Volume: theory against experiment

### Pr5C2Cl9 (P-1)
| source | value | notes |
|---|---|---|
| DFT (r2SCAN) | 24.41 Å³/atom | calculated |
| r²SCAN+rVV10 | 23.78 Å³/atom | calculated |
| lab | 23.61 Å³/atom | diffraction |

### Ba2ZnB6O12 (P-1)
| source | value | notes |
|---|---|---|
| DFT (r2SCAN) | 12.35 Å³/atom | calculated |
| lab | 12.31 Å³/atom | diffraction |

### K2Na3P3O10 (C2/c)
| source | value | notes |
|---|---|---|
| DFT (r2SCAN) | 14.09 Å³/atom | calculated |
| lab | 14.35 Å³/atom | 296 K, diffraction |

### vacancy-ordered double perovskite Rb2PtCl6 (Fm-3m)
| source | value | notes |
|---|---|---|
| PET-OMAD-S (machine-learned potential) | 27.05 Å³/atom | calculated |
| DFT (PBE) | 29.77 Å³/atom | calculated |
| PET-MAD-S 1.6 (machine-learned potential) | 27.8 Å³/atom | calculated |
| DFT-LDA | 24.17 Å³/atom | calculated |
| DFT (r2SCAN) | 27.56 Å³/atom | calculated |
| PET-OMat-S (machine-learned potential) | 29.76 Å³/atom | calculated |
| hybrid DFT (HSE06) | 28.96 Å³/atom | calculated |
| DFT (PBEsol) | 26.82 Å³/atom | calculated |
| lab | 26.82 Å³/atom | diffraction |
| lab | 26.81 Å³/atom | diffraction |

### Te4O9 (R-3)
| source | value | notes |
|---|---|---|
| HSE06+D3 | 13.75 Å³/atom | calculated |
| r²SCAN+rVV10 | 13.97 Å³/atom | calculated |
| DFT (r2SCAN) | 14.54 Å³/atom | calculated |
| rVV10 | 14.51 Å³/atom | calculated |
| r²SCAN+D3(BJ) | 14.07 Å³/atom | calculated |
| MACE-MPA-0+D3(BJ) (machine-learned potential) | 14.39 Å³/atom | calculated |
| r²SCAN+D4 | 14.12 Å³/atom | calculated |
| lab | 13.97 Å³/atom | diffraction |

### Ir4ZnB3 (Pmmm)
| source | value | notes |
|---|---|---|
| DFT (r2SCAN) | 11.49 Å³/atom | calculated |
| DFT (PBE) | 11.7 Å³/atom | calculated |
| lab | 11.44 Å³/atom | diffraction |

### UMn2 (Fd-3m)
| source | value | notes |
|---|---|---|
| SevenNet-l3i5 (machine-learned potential) | 14.64 Å³/atom | calculated |
| DFT (r2SCAN) | 16.3 Å³/atom | calculated |
| lab | 15.23 Å³/atom | diffraction |

### MnP-type PtGe (Pnma)
| source | value | notes |
|---|---|---|
| SCAN | 16.04 Å³/atom | calculated |
| DFT-LDA | 15.81 Å³/atom | calculated |
| hybrid DFT (HSE06) | 16.25 Å³/atom | calculated |
| PBE+D3 | 16.29 Å³/atom | calculated |
| r²SCAN0 | 16 Å³/atom | calculated |
| DFT (PBE) | 16.87 Å³/atom | calculated |
| PBE0 | 16.26 Å³/atom | calculated |
| HSE12s | 16.17 Å³/atom | calculated |
| lab | 16.08 Å³/atom | diffraction |

### (NH4)4P4S8·2H2O (Pbam)
| source | value | notes |
|---|---|---|
| r²SCAN+rVV10 | 12.97 Å³/atom | calculated |
| lab | 13.23 Å³/atom | diffraction |

### C12H10Na2O6P2 (C2/c)
| source | value | notes |
|---|---|---|
| r²SCAN+rVV10 | 10.02 Å³/atom | calculated |
| lab | 10.45 Å³/atom | 110 K, diffraction |

### YAuSi (P63mc)
| source | value | notes |
|---|---|---|
| DFT (r2SCAN) | 20.65 Å³/atom | calculated |
| BEEF-vdW | 20.75 Å³/atom | calculated |
| DFT (PBE) | 20.75 Å³/atom | calculated |
| AM05 | 19.89 Å³/atom | calculated |
| DFT (PBEsol) | 19.94 Å³/atom | calculated |
| PET-OMAD-S (machine-learned potential) | 20.09 Å³/atom | calculated |
| MACE-MPA-0 (machine-learned potential) | 20.6 Å³/atom | calculated |
| hybrid DFT (HSE06) | 20.31 Å³/atom | calculated |
| lab | 20.03 Å³/atom | diffraction |

### Yb(NH2)2 (I41/amd)
| source | value | notes |
|---|---|---|
| hybrid DFT (HSE06) | 9.517 Å³/atom | calculated |
| MACE-MPA-0 (machine-learned potential) | 9.804 Å³/atom | calculated |
| DFT (r2SCAN) | 9.249 Å³/atom | calculated |
| DFT (PBEsol) | 9.102 Å³/atom | calculated |
| lab | 10.04 Å³/atom | 293 K, diffraction |

### SiO2 (C2/c)
| source | value | notes |
|---|---|---|
| DFT (PBE) | 13.79 Å³/atom | calculated |
| lab | 12.67 Å³/atom | 298 K, diffraction |

### C2H9FeNO7P2 (P-1)
| source | value | notes |
|---|---|---|
| r²SCAN+U+rVV10 | 8.92 Å³/atom | calculated |
| lab | 9.15 Å³/atom | 293 K, diffraction |

### Rb3Mo2Cl9 (P63/mmc)
| source | value | notes |
|---|---|---|
| r²SCAN+U+rVV10 | 27.25 Å³/atom | calculated |
| r²SCAN+rVV10 | 26.43 Å³/atom | calculated |
| lab | 27.00 Å³/atom | diffraction |

### Co(H2PO4)2·2H2O (P21/c)
| source | value | notes |
|---|---|---|
| r²SCAN+U+rVV10 | 8.76 Å³/atom | calculated |
| lab | 9.09 Å³/atom | diffraction |